Simulation summary

PET-OMat-S (machine-learned potential) gives ZrBaN₂ (P4/nmm, No. 129) (under an applied pressure of 4 GPa) a volume of 17.9 Å³/atom.

r2SCAN+SOC gives Pt₂Ta (Immm, No. 71) a volume of 15.8 Å³/atom. In the lab, Pt2Ta (Cmcm) shows a volume of 15.90 Å³/atom (diffraction).

r2SCAN+D3(BJ) gives iodine bromide (Cmcm, No. 63) a volume of 37.5 Å³/atom.

DFT (LDA) gives In₅P₂AsSb₂ (I-4m2, No. 119) a volume of 28.7 Å³/atom.

DFT (LDA) gives ordered Hf₀.₅Zr₀.₅Zn (P4/mmm, No. 123) a volume of 16.8 Å³/atom.

PET-OMat-S (machine-learned potential) predicts that Fe₄Y₂SiGe₃ (Amm2, No. 38) has a volume of 15.8 Å³/atom.

TM predicts that NiLa₂N₂ (I4/mmm, No. 139) has a volume of 16.8 Å³/atom.

DFT-r2SCAN gives ZnAgAu₂ (P4/mmm, No. 123) a volume of 16.5 Å³/atom.

HSE03+SOC predicts that GaAgPd₂ (I4/mmm, No. 139) has a volume of 15.3 Å³/atom.

DFT-r2SCAN gives Al₂LaSi₂ (P-3m1, No. 164) a volume of 21.8 Å³/atom.

DFT-PBEsol predicts that ZnCd₂BeSe₄ (R3m, No. 160) has a volume of 23.7 Å³/atom.

r2SCAN+rVV10 gives ZnCa (Pm-3m, No. 221) a volume of 24.0 Å³/atom.